compound	symmetry	system	method	computed band gap [eV]	experimental value
monoclinic W3MoS8	Cm	isolated sheet, thickness of 2 layers	DFT-HSE06	1.91	Mo0.25W0.75S2 (alloy, P63/mmc): band gap = 2.27 eV (1 layer, 300 K, scanning tunnelling spectroscopy)